Calculated properties

crystal	symmetry	case	experiment	method	remark	result
MgHg3ZnTe5	R3m	-	-	MACE-MPA-0 (machine-learned potential)	without LO-TO splitting	highest Γ-point phonon frequency 245 cm^-1
CsNa2H3	Immm	-	-	HSE06	-	calculated min. direct gap 4.384 eV
Ag2SbAlS4	I-4, tetragonal	-	-	HSE06	-	average volume per atom 24 Å³ per atom
Li4ZrS4	I-42m, tetragonal	-	-	HSE06	-	calculated band gap Eg 3.9 eV
LaCuOS	P4/nmm, tetragonal	-	-	PBEsol	without LO-TO splitting	highest Γ-point phonon frequency 464 cm^-1
Mo3STe5	P3m1	-	-	r2SCAN+rVV10	-	lowest optical phonon frequency at Γ (imaginary shown as negative) 11.43 cm^-1
Ta3V2CN4	P3m1, trigonal	-	-	PBEsol	doubtful	phonon resistivity ρph parallel to c at room temperature 255.2 micro-ohm cm
ScCoAl5	P4/mmm, tetragonal	-	-	HSE12s+SOC	-	density of electronic states g(E) within roughly 0.2 eV on either side of the Fermi level 0.249 states/eV per atom
Cd2CuZnO4	P-42m, tetragonal	-	-	HSE06	-	formation energy per atom -1.0 eV/atom
MgTi2C	P6_3/mmc, hexagonal	-	-	PBEsol	-	formation energy per atom -0.5 eV/atom
CdZn3S3Se	R3m, rhombohedral	on the lattice of MgZn3S3Se	-	r2SCAN+D3(BJ)-ATM	-	direction-averaged optical dielectric constant 5.673; polarization-averaged long-wavelength refractive index 2.382
LaCuSe2	Pmma, orthorhombic	on the lattice of LaCuS2	-	PBEsol	-	density of electronic states g(E) within roughly 0.2 eV on either side of the Fermi level 0.156 states/eV per atom
Sr2MgAlIn2	Cm, monoclinic	+2.25% uniaxial strain along [010]	-	r2SCAN+D3(BJ)	-	calculated band gap Eg 0.0 eV
HfPdCuSn2	I-4m2, tetragonal	-	-	vdW-DF-cx	-	lowest optical phonon frequency at Γ (imaginary shown as negative) 58.71 cm^-1
LiIn4F5	I4/m, tetragonal	-	-	SevenNet-0+D3(BJ) (machine-learned potential)	-	incompressibility 41 GPa
Mg2HgZnTe4	Pmm2, orthorhombic	-	-	r²SCAN	-	maximum first-shell bond length around magnesium 2.796 Å
ScIrRhGa	F-43m, cubic	on the lattice of ScIrCoGa	-	r²SCAN	-	density of electronic states g(E) within roughly 0.2 eV on either side of the Fermi level 0.116 states/eV per atom
Heusler YPd2Sn	-	at 10 GPa	-	HSEsol	without LO-TO splitting	highest Γ-point phonon frequency 200 cm^-1
V3Al	P4/mmm, tetragonal	-	-	WC	-	density of electronic states g(E) within roughly 0.2 eV on either side of the Fermi level 0.736 states/eV per atom; mean Fermi speed 2.795 10⁵ m/s
InAuSb2	P-4m2, tetragonal	on the lattice of InGaSb2	-	r²SCAN	-	lowest optical phonon frequency at Γ (imaginary shown as negative) 20.06 cm^-1
LaRu3B2	P6/mmm, hexagonal	-	volume 13.63 Å³/atom (diffraction)	PET-OMat-S (machine-learned potential)	-	average volume per atom 14 Å³ per atom
Y2PdAuAl4	Amm2, orthorhombic	-	-	r²SCAN	-	formation energy per atom -0.8 eV/atom
BiAsO4	I4_1/a, tetragonal	-1.5% biaxial strain in the (110) plane	unstrained BiAsO4 (tetragonal, I41/a): a = 5.09, c = 11.724 Å; unstrained BiAsO4 (tetrarooseveltite, scheelite type, I41/a): density 7.64 g/cm³ (from X-ray cell)	r²SCAN	-	c-axis lattice parameter 11.53 Å; D_calc 7.716 g/cc; mean nearest-neighbour (NN) spacing 1.813 Å; maximum first-shell bond length around arsenic 1.702 Å; perpendicular strain ε⊥ along the (110) normal 1.611 %
Be2SSe	I-42d	at 4 GPa	-	r²SCAN	-	lattice parameter along the a axis 4.945 Å; c-axis lattice parameter 9.884 Å; D_calc 3.546 g/cc; mean nearest-neighbour (NN) spacing 2.116 Å; shortest Be–neighbor distance in the first coordination shell 2.090 Å; maximum first-shell bond length around beryllium 2.194 Å
YPdP	P6_3/mmc, hexagonal	-	-	HSE06	without LO-TO splitting	highest Γ-point phonon frequency 307 cm^-1
BaTeI	Immm, orthorhombic	-	-	TASK	doubtful	harmonic mean of the directional hole effective masses 1.409 m0
BAl2P2As	P3m1, trigonal	-	-	PBEsol	-	average volume per atom 18 Å³ per atom
In3Al4P7	R3m, rhombohedral	+1.2% uniaxial strain along [1-100]	-	HISS	-	calculated band gap Eg 2.2 eV
L21 ZrPd2In	-	-	band gap 0 eV (Heusler, a metal, no gap)	revTPSS	-	calculated band gap Eg 0.0 eV
Zr2AgIn	Pmm2, orthorhombic	-	-	LDA	-	density of electronic states g(E) within roughly 0.2 eV on either side of the Fermi level 0.810 states/eV per atom; mean Fermi speed 2.873 10⁵ m/s
Hf2Zr2O	P4/mmm, tetragonal	-	-	HSE06	-	elastic stiffness coefficient c33 215.0 GPa; elastic stiffness coefficient c44 102.2 GPa; Poisson's ratio νH in the Hill approximation 0.245; aggregate compressional wave velocity VP 5.000 km s⁻¹; aggregate shear-wave velocity VS 2.905 km s⁻¹; ΘD (elastic) 362.5 K
Ta2VN3	P-62c, hexagonal	-	-	PBEsol	-	elastic stiffness coefficient c33 682.7 GPa; elastic stiffness coefficient c44 189.4 GPa; Poisson's ratio νH in the Hill approximation 0.256; aggregate compressional wave velocity VP 6.835 km s⁻¹; aggregate shear-wave velocity VS 3.914 km s⁻¹; ΘD (elastic) 590.7 K